{"compound": "monoclinic PbTi3O7", "space_group": "P21/m", "method": "PBEsol", "V/N [A^3/atom]": 12.0}
{"compound": "cubic YAgCuCd", "space_group": "F-43m", "method": "r²SCAN", "V/N [A^3/atom]": 19.5}
{"compound": "tetragonal ordered Cd0.75Mg0.25S0.75Se0.25", "space_group": "P4/mmm", "method": "PBEsol", "V/N [A^3/atom]": 20.0}
{"compound": "monoclinic Cd3Zn3TeS3Se2", "space_group": "Cm", "method": "SevenNet-l3i5 (machine-learned potential)", "V/N [A^3/atom]": 25.8}
{"compound": "orthorhombic Y4CoCuS2", "space_group": "Amm2", "method": "r²SCAN", "V/N [A^3/atom]": 21.1}
{"compound": "triclinic FeTeCl7", "space_group": "P1", "system": "under 2 GPa", "method": "PET-OMat-S+D3(BJ) (machine-learned potential)", "V/N [A^3/atom]": 25.0, "experimental value": "FeTeCl7 (P1) at ambient pressure: volume 29.35 Å³/atom (diffraction)"}
{"compound": "ZrIrAs", "space_group": "P4/nmm", "method": "PET-OMat-S (machine-learned potential)", "V/N [A^3/atom]": 20.5}
{"compound": "Mo2C", "space_group": "Pnma", "method": "PBEsol", "V/N [A^3/atom]": 12.2}
{"compound": "orthorhombic ordered SnSe0.75Te0.25", "space_group": "Cmmm", "method": "mBEEF", "V/N [A^3/atom]": 28.4}
{"compound": "NiCr2TiSe6", "space_group": "R3", "method": "r²SCAN", "V/N [A^3/atom]": 19.8}
{"compound": "orthorhombic Ni2Se", "space_group": "Cmcm", "system": "uniaxial strain ε = -2% along [001]", "method": "rVV10", "V/N [A^3/atom]": 15.9}
{"compound": "orthorhombic BaTiBi2", "space_group": "Cmcm", "method": "PET-OMAD-S (machine-learned potential)", "V/N [A^3/atom]": 32.2}